We ran SevenNet-l3i5 (machine-learned potential) on PNbS4 (I-4) (ε_biax = +1% in the (001) plane) and found that its ΔE vs. the undeformed cell is 0.270 meV per atom and its ⟨σ∥⟩ (tension positive) is 0.153 GPa.

We ran LDA on ordered Mg2Sn0.5Si0.5O4 (F-43m) (ε_biax = +3% in the (001) plane) (remark: doubtful) and found that its hole eff. mass (directional harmonic avg.) is 3.136 m0.

When AuGaTe2 (P-3m1) (at the lattice parameters of AuAlTe2) is calculated with LDA, the D(E) averaged from about 0.2 eV below to about 0.2 eV above EF is 0.410 states/eV per atom and the Fermi velocity averaged over the Fermi surface is 7.827 10⁵ m/s.

When Sn4Ge2Se3Te3 (P2/m) (at a pressure of 4 GPa) is calculated with HSE06, the computed band gap Eg is 0.0 eV.

We ran PBE on β-Sn3N4 and found that its a-axis lattice constant is 8.939 Å, its cell length c is 3.471 Å, its mass density is 5.698 g/cm3, its average nearest-neighbor distance is 2.051 Å, its minimum distance from N to its nearest neighbors is 2.048 Å and its maximum distance from N to its first-shell neighbors is 2.078 Å. Experimentally, Sn3N4 (γ, spinel, Fd-3m) has a density of 7.42 g/cm³.

We ran PBEsol on Sr3HfTi2O9 (P-3m1) (remark: doubtful) and found that its hole eff. mass (directional harmonic avg.) is 1.155 m0.

When 1T-PdTe2 is calculated with rev-vdW-DF2, the ρ0λ within the basal plane is 12.39 10⁻¹⁶ Ω m².

When tetragonal PbTiO3 (ε_biax = -3.6% in the (110) plane) is calculated with PBE, the computed smallest direct gap is 2.775 eV.

When GeSi3C3Sn (C2) (+4.5% (001) biaxial strain, out-of-plane dimension fixed) is calculated with optB88-vdW, the hole eff. mass (directional harmonic avg.) is 0.541 m0.

We ran PET-OMat-S (machine-learned potential) on B2 NiAl (Pm-3m) (+1.6% (111) biaxial strain, out-of-plane dimension fixed) (remark: without LO-TO splitting) and found that its highest-frequency Γ mode without LO–TO splitting is 290 cm^-1.

We ran PBEsol on ordered Mg0.5Hg0.5Al2O4 (F-43m) and found that its hole eff. mass (directional harmonic avg.) is 0.879 m0.

We ran PBEsol on Pt3Ni3GeSi5 (Pm) (+1.2% shear deformation between [010] and [001]) and found that its average nearest-neighbor distance is 2.395 Å, its minimum distance from Si to its nearest neighbors is 2.335 Å and its maximum distance from Si to its first-shell neighbors is 3.040 Å.

When PbHgSeTe (R3m) is calculated with mBJ, the hole eff. mass (directional harmonic avg.) is 0.929 m0.

We ran EAM (force field) on AgAu7 (Fm-3m) and found that its atomic volume is 17 Å3/atom.

When stishovite (SiO2) is calculated with PBEsol, the computed smallest direct gap is 5.154 eV. In the lab, SiO2 (P42/mnm) shows an optical gap of 8.75 eV (single crystal, 290 K, optical absorption threshold).

When cubic perovskite TlCaF3 (at the lattice parameters of CsCaF3) is calculated with r2SCAN, the bulk modulus K is 46 GPa.